DFT results

formula, symmetry, system, theory, remark, result, measured
CaGeMg, "P63mc, No. 186", -, GGA-PBEsol, -, density 3.343 g cm⁻³; average nearest-neighbor distance 2.832 Å; cell parameter a 4.617 Å; c 7.372 Å; average Ge-site bond length (10 nearest neighbors) 3.083 Å, -
AuCuGa, "P3m1, No. 156", -, GGA-PBEsol, -, average volume per atom 14.7 A^3/atom, -
Ba5Se4Te, "I4/m, No. 87", -, GGA-PBEsol, -, static k value 14.2, -
SbRuO3, R3c, -, DFT-LDA, -, density of states within about 0.4 eV of the Fermi energy 0.455 states/eV per atom, -
SeSn3Te2, "C2/m, No. 12", -, HSE, -, calculated band gap 0.00 eV, -
TiW3, "P4/mmm, No. 123", -, PBEsol+DMFT, -, maximum dynamically screened moment of a d shell in the paramagnetic state 0.093 μ_B; highest instantaneous on-site magnetic moment of the d electrons 1.588 μ_B; ratio of the quasiparticle effective mass to the band mass 1.041, -
AsCaCdH, "P63mc, No. 186", cell parameters taken from CaCdPH, PBEsol+D3(BJ)-ATM, -, static k value 14.1, -
RhTi2, "I4/mmm, No. 139", uniaxial strain ∥ [001]: -2%, HSE, without LO-TO splitting, ω_max(Γ) 383 cm-1, -
CaGaRh2Si, "I4mm, No. 107", -, PET-OMat-S (machine-learned potential), -, G_VRH 50.94 GPa; polycrystalline Young's modulus (Hill) 130.5 GPa; elastic tensor component C11 163.8 GPa; elastic tensor component C12 68.53 GPa; elastic tensor component C13 72.05 GPa; elastic tensor component C33 140.5 GPa, -
AsLaTi, "P4/nmm, No. 129", -, GGA-PBEsol, -, formation energy from the elements -0.98 eV atom⁻¹, -
LaAuSO2, P21, -3.6% biaxial strain in the (001) plane, GGA-PBEsol, -, lowest ω_opt(Γ) (< 0 if imaginary) 41.66 cm-1, -
Hf2InZr, "P4/mmm, No. 123", -, optB88-vdW, -, density of states within about 0.2 eV of the Fermi energy 0.853 states/eV per atom; average electron speed at the Fermi level 3.645 10⁵ m/s, -
Ti2W2C3, Imm2, -, GGA-PBEsol, -, average volume per atom 11.1 A^3/atom, -
B2 CoHf, Pm-3m, -, r2SCAN-L, -, density of states within about 0.4 eV of the Fermi energy 0.528 states/eV per atom; near-EF spin polarization 55.01 %; maximum site-projected spin moment 1.226 μ_B, -
Ag2Zr, "I4/mmm, No. 139", -, r²SCAN, -, lowest ω_opt(Γ) (< 0 if imaginary) 135.3 cm-1, -
BaMgSe2, "P63/mmc, No. 194", -, MACE-MPA-0 (machine-learned potential), -, lowest ω_opt(Γ) (< 0 if imaginary) 43.84 cm-1, -
BiIn2PdSn, "P3m1, No. 156", -, r²SCAN, -, formation energy from the elements -0.14 eV atom⁻¹, -
GeIKO6, "P312, No. 149", -, HSE, doubtful, directional harmonic mean hole mass ⟨1/mh*⟩⁻¹ 4.607 m_0, -
CoFe2NiPt2, "P4mm, No. 99", -, EAM (force field), -, lowest ω_opt(Γ) (< 0 if imaginary) 67.02 cm-1, -
SrAlAgSn2, I-4m2, -, r2SCAN+D3(BJ), -, formation energy from the elements -0.32 eV atom⁻¹, -
AgAlS2 (silver aluminum sulfide), "R-3m, No. 166", uniaxial strain ∥ [1-100]: -3.6%, HSE, -, ⟨ε⊥⟩ 0.776 %, -
Lu2O3, Pbcn, -, r²SCAN, -, average volume per atom 13.1 A^3/atom, Lu2O3 (I213): volume 13.94 Å³/atom (diffraction)
CdSSeZn, "P3m1, No. 156", -0.8% biaxial strain parallel to (0001), DFT-LDA, -, calculated Eg^dir 1.066 eV, "Cd0.5Zn0.5S0.5Se0.5 (wurtzite, P63mc): band gap 2.45 eV (film, 300 K, optical transmission)"
F3Li3MoO3, "R3, No. 146", at p = 3 GPa, r²SCAN, without LO-TO splitting, ω_max(Γ) 948 cm-1, -
Mg2Pt2Y, "I4/mmm, No. 139", -, r²SCAN, without LO-TO splitting, ω_max(Γ) 360 cm-1, -
RbKAgAs, P21/m, -, N12, -, formation energy from the elements -0.24 eV atom⁻¹, -
As4CdSi2Zn, "I-4, No. 82", -, TASK, -, calculated band gap 1.96 eV, -
PTi2, "P-62m, No. 189", -, PBEsol+DMFT, -, maximum dynamically screened moment of a d shell in the paramagnetic state 0.159 μ_B; highest instantaneous on-site magnetic moment of the d electrons 1.646 μ_B; ratio of the quasiparticle effective mass to the band mass 1.176, -
AuPSr2, "Fm-3m, No. 225", -, GGA-PBEsol, -, directional harmonic mean hole mass ⟨1/mh*⟩⁻¹ 0.151 m_0; G_VRH 30.57 GPa; polycrystalline Young's modulus (Hill) 76.46 GPa; elastic tensor component C11 108.8 GPa; elastic tensor component C12 22.22 GPa, -
NbNi2, "Immm, No. 71", -, GGA-PBEsol, -, lowest ω_opt(Γ) (< 0 if imaginary) 167.7 cm-1, -
HgZn2Te3, P3m1, -, Stillinger-Weber (force field), without LO-TO splitting, ω_max(Γ) 271 cm-1, -
HfAlB4, P6/mmm, 2 + 2 superlattice, GGA-PBEsol, -, calculated band gap 0.00 eV, -